Experimentally, unstrained GaP (zincblende, F-43m) has a band gap of 2.25 eV (indirect).
Task: estimate the GW (G0W0@PBE) result for GaP (under biaxial strain of -1.5% in the (001) plane).
Answer: computed electronic band gap 1.90 eV

Q: What does HSEsol give for VInBa2O6 [Fm-3m, cubic]?
A: The computed electronic band gap is 3.06 eV.

Q: What does PBE0@PBE give for TaNaN2 [R-3m, rhombohedral]?
A: The computed electronic band gap is 2.95 eV.

In experiments on SnZr3 (Pm-3n), the band gap is 0 eV (A15, a metal, no gap).
Task: estimate the DFT-PBEsol result for A15 SnZr3.
Answer: computed electronic band gap 0.00 eV

Task: estimate the DFT-PBEsol result for CaPd2Si2 [I4/mmm] (on the lattice of CaPd2As2).
Answer: computed electronic band gap 0.00 eV

Task: estimate the HSE03 result for ordered HgS0.5Se0.5 [P3m1, trigonal].
Answer: computed electronic band gap 0.00 eV

In the lab, Fe (Im-3m) shows a band gap of 0 eV (a metal, no gap).
Q: What does PW91 give for Fe [Fm-3m, cubic] (remark: doubtful)?
A: The computed electronic band gap is 0.00 eV.

When RuTi (B2, Pm-3m) at ambient pressure is measured, the band gap is 0 eV (a metal, no gap).
Q: What does DFT-PBE give for B2 RuTi (at 4.5 GPa)?
A: The computed electronic band gap is 0.00 eV.

Task: estimate the DFT-PBEsol result for TiMo [Cmmm].
Answer: computed electronic band gap 0.00 eV

Measurements on unstrained BaS (rock salt, Fm-3m) find a band gap of 3.8 eV.
Q: What does HSE06@PBE give for rock salt BaS [Fm-3m, cubic] (under biaxial strain of -1% in the (001) plane)?
A: The computed electronic band gap is 2.98 eV.

Task: estimate the HSE06@PBE result for strontiofluorite (SrF2).
Answer: computed electronic band gap 9.10 eV

Q: What does DFT (LDA) give for zinc blende Sn0.5Ge0.5 (under biaxial strain of +1.5% in the (001) plane)?
A: The computed electronic band gap is 0.00 eV.

Measurements on LiCl (Fm-3m) find a band gap of 9.5 eV (NaCl structure, approximate value).
Task: estimate the SCAN result for rock salt LiCl [Fm-3m, cubic].
Answer: computed electronic band gap 7.35 eV

In the lab, Cu2O (Pn-3m) shows a band gap of 2.12 eV (cuprite, simple cubic, 300 K, time-resolved two-photon photoemission).
Task: estimate the PBE0 result for Cu2O [Pn-3m].
Answer: computed electronic band gap 2.72 eV

Q: What does LAK give for TiTaC [R3m, rhombohedral]?
A: The computed electronic band gap is 0.00 eV.

When Ca2ZnN2 (I4/mmm) is measured, the band gap is 1.6 eV (crystalline Ca2ZnN2, powder).
Q: What does HSEsol give for Ca2ZnN2 [I4/mmm]?
A: The computed electronic band gap is 1.56 eV.

Task: estimate the HSE06@PBE result for Al2InN3 [I-4m2, tetragonal].
Answer: computed electronic band gap 2.91 eV

Measurements on unstrained NaCl (NaCl type, Fm-3m) find a band gap of 8.5 eV.
Task: estimate the DFT-HSE06 result for NaCl (lattice parameters set to NaBr values).
Answer: computed electronic band gap 5.84 eV

Task: estimate the DFT-HSE06 result for macedonite (TiPbO3) (at 15 GPa).
Answer: computed electronic band gap 2.61 eV

In experiments on Cd0.5Zn0.5S0.5Se0.5 (wurtzite, P63mc), the band gap is 2.45 eV (film, 300 K, optical transmission).
Q: What does PBE+D4 give for ZnCdSSe [P3m1, trigonal]?
A: The computed electronic band gap is 1.15 eV.

Q: What does DFT-PBEsol give for Nb4Fe3RuSb4 [P-43m]?
A: The computed electronic band gap is 0.38 eV.

Q: What does HSE06@PBE give for HfSiC2 [R3m] (+0.5% biaxial strain in the (0001) plane)?
A: The computed electronic band gap is 2.07 eV.

Task: estimate the HSE06@PBE result for antifluorite Na2O.
Answer: computed electronic band gap 3.48 eV

Q: What does DFT-HSE06 give for cubic BaCl2 [Fm-3m]?
A: The computed electronic band gap is 6.90 eV.

In experiments on SrO (Fm-3m) at ambient pressure, the band gap is 5.8 eV.
Q: What does HSE06@PBE give for rock-salt SrO [Fm-3m] (at 3 GPa)?
A: The computed electronic band gap is 5.01 eV.

Measurements on InP (cubic (-43m), F-43m) at ambient pressure find a band gap of 1.35 eV.
Task: estimate the DFT (LDA) result for InP (at 6 GPa).
Answer: computed electronic band gap 0.94 eV

In the lab, unstrained ZnO (P63mc) shows a band gap of 3.2 eV (300 K).
Task: estimate the HSE06+D3(BJ) result for ZnO (+3.6% (0001) biaxial strain, out-of-plane dimension fixed).
Answer: computed electronic band gap 2.39 eV

Measurements on Al (Fm-3m) find a band gap of 0 eV (a metal, no gap).
Q: What does PBE+D3 give for Al [Fm-3m]?
A: The computed electronic band gap is 0.00 eV.

As measured, unstrained BN (cubic, F-43m) has a band gap of 6.4 eV.
Q: What does mBJ give for BN [F-43m] (+1% biaxial strain in the (110) plane)?
A: The computed electronic band gap is 5.70 eV.

Task: estimate the DFT-r2SCAN result for TaHf2C3 [P-3m1, trigonal].
Answer: computed electronic band gap 0.00 eV

Q: What does DFT-r2SCAN give for BiLiCs2Cl6 [Fm-3m, cubic]?
A: The computed electronic band gap is 4.08 eV.

In experiments on unstrained Si (4H, P63/mmc), the optical gap is 1.2 eV (single crystal).
Q: What does SCC-DFTB (tight binding) give for hexagonal diamond Si (+3% (0001) biaxial strain, out-of-plane dimension fixed)?
A: The computed electronic band gap is 0.71 eV.